First-principles data

Formula, Symmetry, System, Functional, V/N [Å^3/atom], observed
B1 strontia, -, -0.8% uniaxial strain along [111], PET-MAD-S 1.6 (machine-learned potential), 17.2, unstrained SrO (Fm-3m): volume 17.01 Å³/atom (diffraction)
antiferroelectric sodium cyanide, -, -, DFT-PBEsol, 15.7, -
ordered In0.5Ga0.5N, "R3m, No. 160", -, PET-OMAD-S (machine-learned potential), 13.4, -
Ag2In, "Cm, No. 8", -, r2SCAN+D4, 18.8, -
CaSn4Se3S2, "Cm, No. 8", -, DFT-PBEsol, 25.3, -
silicon dioxide (SiO2), "I-4, No. 82", -, DFT-r2SCAN, 15.9, SiO2 (P3221): volume 12.55 Å³/atom (diffraction)
ordered InP0.6As0.2Sb0.2, "Cm, No. 8", -, DFT-PBEsol, 27.6, -
ordered Mg0.2Cd0.8O, "I-4, No. 82", -, PET-OMAD-S+D3(BJ) (machine-learned potential), 14.9, -
InGaO3 II, -, +0.8% biaxial strain in the (11-20) plane, DFT-r2SCAN, 11.7, unstrained InGaO3 (P63/mmc): volume 11.42 Å³/atom (diffraction)
W2TiSiC4, "P3m1, No. 156", -1% biaxial strain in the (0001) plane, PET-MAD-S 1.6 (machine-learned potential), 12.0, -
scandium digermanide (ScGe2), "Cmcm, No. 63", +1.2% uniaxial strain along [001], DFT-PBEsol, 17.9, -
V6Pd2CuAu, "Amm2, No. 38", -, vdW-DF3-opt2, 13.8, -